Computed values

Task: estimate the PET-OMat-S (machine-learned potential) result for rocksalt zirconium mononitride.
Answer: atomic volume 12 Å3/atom
Measurements on it find a volume of 11.99 Å³/atom (diffraction).